Within v2-sregTM, Ni replacing Li in a sheet of LiH2N (8.33% Ni substitution) (remark: doubtful) is found to have an ionization energy of 3.8 eV.

VNi3 (P6_3/mmc, hexagonal) was studied in PBEsol, where its V/N equals 11 A^3/atom. Measurements on VNi3 (I4/mmm) find a volume of 11.31 Å³/atom (diffraction).

A (100) slab of Ag3Te (I4/mmm, tetragonal) (film thickness 4.3 Å) was studied in PBEsol, where its ionization energy equals 4.1 eV.

A (101) slab of HfTaC2 (P4/nmm, tetragonal) (film thickness 9.0 Å) was studied in optB88-vdW (remark: doubtful: it includes the strain energy of another functional's geometry), where its surface energy γ equals 4.0 J/m^2.

Within MS0, S replacing P (next to 6 Ru and 3 Ti) in TiRuP (P31m, trigonal) (1/9 substitution) is found to have a DOS near E_F (about ±0.4 eV) of 0.555 states/eV per atom.

Within r2SCAN, Au substituting for Ru (8-fold site) in Y3Ru3Zn8 (C2/m) (1 in 6) is found to have a DOS near E_F (about ±0.4 eV) of 0.608 states/eV per atom.

Within r²SCAN+rVV10, the (11-20) surface of Ba2NiCu (R3m) (6.4 Å film) is found to have an E_vac − E_F of 2.5 eV.

The (100) surface of Zr2Ni2Ag (P4/mbm) (10.5 Å film) was studied in PBEsol, where its E_vac − E_F equals 3.7 eV.

Si substituting for N (site 1 of 5) in InAl5N5As (P3m1) (1 in 15) was studied in r2SCAN, where its lattice parameter a equals 3.320 angstrom, its c-axis length equals 16.85 angstrom, its mean dopant–neighbour distance over the 4 closest atoms equals 2.337 angstrom and its change in average atomic volume equals 4.697 %.

A slab model of the (010) surface of BaZnP (thickness ≈ 12 Å, indices referred to the ordered cell) was studied in HSE06, where its calculated E_g^dir equals 0.703 eV.

A sheet of Hf5S8Se2 (C2/m) (2 layers) was studied in rVV10, where its ionization energy equals 6.2 eV.

Within PBEsol+D3(BJ), a (100) slab of CrB-type YGe (film thickness 8.5 Å) is found to have a DOS near E_F (about ±0.2 eV) of 0.886 states/eV per atom.

Within r2SCAN, the (100) surface of AgCu2PSe4 (I-42m) (11.4 Å film) is found to have an electron affinity (EA) of 4.3 eV.

Ge2TeSe6 (C2/m, monoclinic) was studied in rev-vdW-DF2, where its formation energy equals -0.1 eV atom⁻¹.

The (100) surface of Ag3Sn (I4/mmm) (6.3 Å film) was studied in r²SCAN+D3(BJ)-ATM, where its DOS near E_F (about ±0.2 eV) equals 0.377 states/eV per atom.

The (100) surface of B2NP (Pmn21) (7.2 Å film) was studied in r²SCAN+D3(BJ)-ATM, where its ionization energy equals 5.9 eV.

Within r2SCAN, La3YAg4O4 (I4mm, tetragonal) is found to have a V/N of 21 A^3/atom.

A (110) slab of CuAlGe (F-43m, cubic) (film thickness 8.1 Å) was studied in r2SCAN, where its mean distance to the closest neighbouring atom equals 2.461 angstrom, its slab thickness between the outermost nuclei equals 6.159 angstrom and its shortest nearest-neighbor distance equals 2.411 angstrom.

Within PBEsol, GdBiO3 (Cm, monoclinic) is found to have a highest spin magnetic moment among all atomic sites of 6.838 μB.

A (010) slab of TaNb2Mo3 (Cmmm, orthorhombic) (film thickness 4.6 Å) was studied in HSE06, where its calculated band gap equals 0.0 eV.

Pb substituting for In in InS (Pnnm) (1 in 16) was studied in TASK, where its calculated largest energy gap near the Fermi level equals 0.890 eV and its calculated occupied-unoccupied gap equals 0.000 eV. In the lab, undoped InS (Pnnm) shows a band gap of 1.9 eV (single crystal, 300 K, optical measurements).

Within HSE06, Sb replacing Se in MgAl2Se4 (I-4, tetragonal) (1/20 substitution) is found to have a calculated occupied-unoccupied gap of 1.497 eV, a total spin moment per cell of 1 μB and a highest spin magnetic moment among all atomic sites of 0.356 μB.

Ca2BiF (P4/nmm, tetragonal) was studied in PBEsol, where its V/N equals 24 A^3/atom.

A neutral O interstitial in WGeSi (I4mm) (36-atom cell) was studied in r2SCAN, where its maximum displacement of a host atom from its unrelaxed position equals 0.378 angstrom.

Within HSE12, an atomically thin sheet of Mg2SeI2 (R-3m, rhombohedral) (3-layer) is found to have an ionization energy of 6.9 eV.

Within HISS, a (100) slab of Ag2S3 (Fdd2, orthorhombic) (film thickness 12.0 Å) is found to have a calculated E_g^dir of 2.362 eV.

Si replacing P in BaScP2O8 (P-3m1, trigonal) (1/6 substitution) was studied in PET-OMat-S (machine-learned potential), where its substitution energy equals 1.6 eV.

TiCu4ZnAl2 (P4/mmm) was studied in r2SCAN, where its lattice parameter a equals 4.030 angstrom and its c-axis length equals 6.476 angstrom.

ScZrS3 (P-6c2, hexagonal) was studied in HISS, where its calculated band gap equals 0.0 eV.

Within r2SCAN, a (110) slab of Ta4Rh5In (P4/mmm, tetragonal) (film thickness 6.1 Å) is found to have a surface energy γ of 2.4 J/m^2.

Within HSE06, a (11-20) slab of Hf4ZnAlN2 (P-6m2, hexagonal) (film thickness 6.4 Å) (remark: doubtful: it includes the strain energy of another functional's geometry) is found to have a surface energy γ of 2.1 J/m^2.

Within r2SCAN, neutral O in an interstitial position in GdNi2 (Fd-3m, cubic) (24-atom supercell) (remark: doubtful) is found to have a total spin moment per cell of 56.45 μB.